Compound & Symmetry & System & measured & Functional & Remark & Result \\
\hline
W2Re2SSe7 & P3m1 & - & - & rev-vdW-DF2 & - & volume 19.9 Å³/atom \\
tetragonal TeMoO₆ & P4/mbm & under 5 GPa & - & DFT (PBEsol) & doubtful & electron effective mass 0.16 m_e \\
tetragonal MnAgAl₂ & P4/mmm & at the lattice parameters of MnNiAl₂ & - & PW91 & - & density of states within about 0.2 eV of the Fermi level 0.490 states/eV per atom; mean Fermi velocity 3.814 10⁵ m/s; spin polarisation near the Fermi level -54.98 %; largest spin moment on one atom 1.257 μB \\
hexagonal Gd₂O₃ & P3̄m1 & -0.5% isotropic strain within the (0001) plane & unstrained Gd2O3 (Ia-3): volume 15.70 Å³/atom (diffraction) & rigid-ion Morse (force field) & - & volume 14.8 Å³/atom \\
tetragonal TaW₂Co₂ & I4/mmm & - & - & EAM (force field) & - & shear modulus (Hill average) 80.13 GPa; Young's modulus (Hill average) 212.4 GPa; elastic constant C11 289.6 GPa; elastic constant C12 167.3 GPa; elastic constant C13 166.1 GPa; elastic constant C33 250.3 GPa \\
trigonal Co₄Rh₃Al₇ & P3m1 & - & - & SevenNet-l3i5 (machine-learned potential) & - & shear modulus (Hill average) 45.71 GPa; Young's modulus (Hill average) 124.2 GPa; elastic constant C11 190.8 GPa; elastic constant C12 111.4 GPa; elastic constant C13 118.8 GPa; elastic constant C33 257.9 GPa \\
CoNi3Pt8 & Pm-3m & - & - & DFT (PBE) & - & density of states within about 0.4 eV of the Fermi level 1.381 states/eV per atom; spin polarisation near the Fermi level -42.93 %; largest spin moment on one atom 2.048 μB \\
orthorhombic Mg₂InN & Cmcm & - & - & DFT-LDA & - & formation energy -0.74 eV/atom \\
RuRhAl2 & P4/mmm & - & - & DFT (PBE) & doubtful: it includes the strain energy of another functional's geometry & formation energy -0.88 eV/atom \\
tetragonal Nb₂RuFe & P4/mmm & - & - & DFT (PBEsol) & - & density 9.637 g/cm³; mean distance to the nearest neighbour 2.658 Å; lattice constant a 3.074 Å; lattice constant c 6.248 Å; mean distance from the Nb site to its 14 nearest neighbours 2.855 Å \\
orthorhombic NdNiGa & Pnma & - & - & DFT (PBE) & - & volume 19.3 Å³/atom \\
Au3CuSn4 & P2/m & -2.4% biaxial strain in the (010) plane, other dimensions held & - & DFT (PBE) & - & calculated band gap 0.00 eV \\
cubic Mg₃ZnSe₄ & Pm3̄m & - & - & PET-OMat-S (machine-learned potential) & without LO-TO splitting & highest zone-center phonon 212 cm-1 \\
tetragonal AgMo₃ & P4/mmm & - & - & EAM (force field) & doubtful: it relaxed to a cell whose proportions differ from the given one's by over 8% & elastic constant C44 103.0 GPa; Poisson's ratio (Hill average) 0.305; longitudinal speed of sound in a polycrystal 5.747 km/s; transverse speed of sound in a polycrystal 3.046 km/s; elastic Debye temperature 400.6 K \\
rhombohedral InAl₃P₂As₂ & R3m & - & - & DFT (PBEsol) & - & electron effective mass 0.33 m_e \\
tetragonal HfZrTiSiO₈ & I4̄m2 & +2% isotropic strain within the (110) plane & - & DFT (PBE) & - & strain normal to the (110) plane -2.338 % \\